{"compound": "MgHgS2", "space_group": "P3m1", "system": "at 2 GPa", "method": "DFT-r2SCAN", "hole conductivity effective mass (directional harmonic mean) [m_e]": 0.406}
{"compound": "bcc phosphorus", "method": "HSE12s", "computed bandgap [eV]": 0.00, "expt.": "P (black phosphorus (orthorhombic), Cmce): band gap 0.33 eV (4.4 K, scanning tunneling spectroscopy)"}